Formula; Symmetry; Case; lab value; Method; Remark; Result
zirconium diphosphide; Pnma, No. 62; -; -; revPBE; doubtful: the average over energy may be far from the value at the Fermi level itself, and can even change the other way; DOS within ~0.4 eV of E_F 0.181 states/eV per atom
TiSn3S4Se4; C2/m, No. 12; (010) in-plane biaxial strain of +3%; -; r2SCAN; -; "DOS within ~0.4 eV of E_F 0.181 states/eV per atom; E_strained − E_unstrained 11.23 meV atom⁻¹; average in-plane stress (tensile positive) 2.398 GPa"
V2WMoS8; P-6m2; -3% biaxial strain in the (0001) plane; -; PBE+D3(BJ); -; "DOS within ~0.4 eV of E_F 0.350 states/eV per atom; spin polarization ratio near the Fermi energy -8.64 %; largest local spin magnetic moment μ_spin 0.479 μB; E_strained − E_unstrained 26.54 meV atom⁻¹; average in-plane stress (tensile positive) -8.555 GPa"
ordered Hf0.125Ti0.875Si; Pm, No. 6; -; -; RPBE; -; DOS within ~0.4 eV of E_F 0.403 states/eV per atom
spinel nickel indium sulfide; -; -; -; PBEsol; not the ground state; "DOS within ~0.4 eV of E_F 0.648 states/eV per atom; spin polarization ratio near the Fermi energy -29.51 %; largest local spin magnetic moment μ_spin 0.814 μB"
HfSi5C4Ge2; Pmm2; -1.6% biaxial strain in the (100) plane; -; GFN1-xTB (tight binding); -; DOS within ~0.4 eV of E_F 0.118 states/eV per atom
TaW5N6; Pm; +1.6% biaxial strain in the (001) plane, other dimensions held; -; r2SCAN; -; "DOS within ~0.4 eV of E_F 0.450 states/eV per atom; E_strained − E_unstrained 13.02 meV atom⁻¹; average in-plane stress (tensile positive) 12.42 GPa"
antiperovskite Fe3GaC; -; FM; -; PBEsol; -; "DOS within ~0.4 eV of E_F 0.942 states/eV per atom; spin polarization ratio near the Fermi energy -39.50 %; largest local spin magnetic moment μ_spin 1.090 μB"
Nb5MoN6; Amm2, No. 38; +2% uniaxial strain parallel to [010]; -; PBE; -; "DOS within ~0.4 eV of E_F 0.240 states/eV per atom; E_strained − E_unstrained 6.034 meV atom⁻¹; axial stress under uniaxial loading (tensile positive) 9.269 GPa"
Rh; Fm-3m; -; -; r2SCAN+rVV10; -; DOS within ~0.4 eV of E_F 1.387 states/eV per atom
MnB2; P6/mmm; +3% biaxial strain in the (0001) plane; unstrained MnB2 (P6/mmm): ordered moment 2.6 μB (powder, for Mn, neutron diffraction); AM05; -; "DOS within ~0.4 eV of E_F 0.279 states/eV per atom; largest local spin magnetic moment μ_spin 2.178 μB; E_strained − E_unstrained 25.17 meV atom⁻¹; average in-plane stress (tensile positive) 17.86 GPa"
ordered PtGe0.375Si0.625; Pm, No. 6; +2% uniaxial strain parallel to [100]; -; revTPSS; -; DOS within ~0.4 eV of E_F 0.275 states/eV per atom